Within HSE06, Ga6Ni2Co3Rh (space group I4/mmm, No. 139) is found to have a calculated energy band gap of 0.00 eV.
Within LDA, In2PdAu3 (space group P3m1, No. 156) is found to have a calculated energy band gap of 0.00 eV.
Within HSE06, Ca3SeO6 (space group R-3) is found to have a calculated energy band gap of 5.07 eV.
Within WC, Zn3Mg2S2Te3 (space group R3m, No. 160) (uniaxially strained by -3% along [1-100]) is found to have a calculated energy band gap of 0.63 eV.
Hf3Ta4TiSi4 (space group Amm2) was studied in r2SCAN-L, where its calculated energy band gap equals 0.00 eV.
Within HSE06, CoMn4Nb (space group F-43m, No. 216) (remark: doubtful: the cell isn't fully relaxed) is found to have a calculated energy band gap of 0.00 eV.
Within revPBE0, In2YRbBr6 (space group R3, No. 146) ((10-10) plane strained biaxially by +0.8%) is found to have a calculated energy band gap of 4.88 eV.
In2AgCo2Pd3 (space group R3m, No. 160) was studied in HSE06, where its calculated energy band gap equals 0.00 eV.
Within HSEsol, HgCs2Se2 (space group C2/m, No. 12) (biaxially strained by +2.4% in the (001) plane, cell otherwise fixed) is found to have a calculated energy band gap of 2.46 eV. When unstrained HgCs2Se2 (Pbam) is measured, the optical gap is 2.9 eV (powder, diffuse reflectance onset).
wurtzite BeO was studied in HSE06@PBE, where its calculated energy band gap equals 9.51 eV. In the lab, it shows a band gap of 10.6 eV.
WCa3O6 (space group P21/c, No. 14) ((100) plane strained biaxially by +0.5%) was studied in HSE06, where its calculated energy band gap equals 4.72 eV. Experimentally, unstrained WCa3O6 (P21/c) has a band gap of 3.6 eV (powder, diffuse reflectance).
Within OFR2, NbW8 (space group I4/mmm) (+3% biaxial strain in the (001) plane) is found to have a calculated energy band gap of 0.00 eV.